According to r²SCAN, rhombohedral SrVF6 in R-3m has a volume of 12.7 Å³ per atom.

At the HSE level, Na5LiSb2 in P4/mmm shows a volume of 25.3 Å³ per atom.

According to MACE-MPA-0 (machine-learned potential), rhombohedral AgCNS in R3m (+0.5% [1-100] uniaxial strain) has a volume of 23.3 Å³ per atom. When unstrained AgCNS (C2/c) is measured, the volume is 18.00 Å³/atom (293 K, diffraction).

At the MACE-MPA-0 (machine-learned potential) level, monoclinic SrSnHgO2Cl2 in Cm shows a volume of 22.4 Å³ per atom.

According to LDA, rhombohedral boron monoselenide in R-3m ((0001) biaxial strain, ε = +1.6%) has a volume of 15.9 Å³ per atom.

At the HSE level, trigonal Sn7Ge3PbSi in P3m1 shows a volume of 31.1 Å³ per atom.

According to MS0, cubic Nb2TiMo in Fm-3m has a volume of 16.8 Å³ per atom.

At the r2SCAN+rVV10 level, trigonal PbAl2ZrO6 in P-3m1 shows a volume of 12.1 Å³ per atom.

At the rev-vdW-DF2 level, triclinic Sb2Te2SeS in P-1 shows a volume of 30.5 Å³ per atom.

According to GGA-PBEsol, monoclinic Y4HfZrN6 in C2/m has a volume of 13.2 Å³ per atom.

At the GGA-PBEsol level, rhombohedral Ba2SrIn3Sn3H3 in R3 shows a volume of 24.9 Å³ per atom.

According to GGA-PBEsol, orthorhombic osmium diboride in Pmmn (under an applied pressure of 6 GPa) has a volume of 8.9 Å³ per atom. Experiment gives OsB2 (Pmmn) at ambient pressure a volume of 9.18 Å³/atom (diffraction).